VTe2 in P6_3mc, +1.5% biaxial strain parallel to (0001)
functional: r²SCAN+rVV10
remark: doubtful
volume: 26.6 Å^3/atom
experimental value: unstrained VTe2 (C2/m): volume = 24.47 Å³/atom (diffraction)

Zr2Ni4ZnAl in P-3m1
functional: r2SCAN
density: 7.361 g/cm³
avg. NN distance r_NN: 2.502 Å
a: 4.068 Å
unit cell dimension c: 8.020 Å
average nearest-neighbor distance at the 8-coordinate Zr site: 2.694 Å

C5H5Cl3Ti in P21/m
functional: rVV10
remark: doubtful
m_h* (harmonic average over directions): 3.971 m_e

In3Au2P5 in P4/mmm
functional: WC+SOC
N(E) within ~0.2 eV of E_F: 0.454 states/eV per atom

BaNi4InO7 in F-43m
functional: MACE-MPA-0 (machine-learned potential)
volume: 13.4 Å^3/atom

Co6AgAl2 in Fmmm
functional: PET-OMat-S (machine-learned potential)
lowest optical phonon frequency at Γ (imaginary shown as negative): 121.4 cm^-1

Na2MnS2 in Ibam
functional: PBEsol+DMFT
remark: not the ground state
theoretical energy gap: 2.54 eV

Nb6CoRh in Pm-3
functional: PBEsol+DMFT
theoretical energy gap: 0.00 eV

NiS2 in P6_3mc, -3.6% [11-20] uniaxial strain
functional: r²SCAN+D3(BJ)
N(E) within ~0.2 eV of E_F: 0.297 states/eV per atom
elastic strain energy: 11.28 meV/atom
uniaxial stress (tension positive): -6.222 GPa

Pt5Ni2 in I4/mmm, uniaxially strained by +1.5% along [110], zero transverse strain
functional: MEAM (force field)
elastic strain energy: 3.280 meV/atom
uniaxial stress (tension positive): 4.974 GPa

UNI in P4/nmm
functional: rVV10
density: 8.567 g/cm³
avg. NN distance r_NN: 2.669 Å
a: 3.947 Å
unit cell dimension c: 9.430 Å
average nearest-neighbor distance at the 4-coordinate I site: 3.437 Å
experimental value: a = 3.99, c = 9.206 Å (diffraction)

Ga6NP3As2 in Pm
functional: r2SCAN
density: 4.830 g/cm³
avg. NN distance r_NN: 2.241 Å
a: 6.581 Å
b lattice parameter: 3.806 Å
unit cell dimension c: 9.267 Å
lattice parameter β (conventional cell): 90.36 deg

NiAuCo3In in P-6m2
functional: HSE06
theoretical energy gap: 0.00 eV

CoNi3Cu2 in P-3m1
functional: r2SCAN
formation enthalpy: 0.05 eV/atom

HfTiCoIn in P4mm, +2% uniaxial strain along [110], other dimensions held
functional: SOGGA
N(E) within ~0.2 eV of E_F: 1.246 states/eV per atom
mean Fermi speed: 1.936 10⁵ m/s
spin polarization P close to the Fermi level: -10.47 %
largest atomic spin magnetic moment: 0.441 μB

RuIrNi3Al5 in Cm
functional: vdW-DF-C09
N(E) within ~0.2 eV of E_F: 0.506 states/eV per atom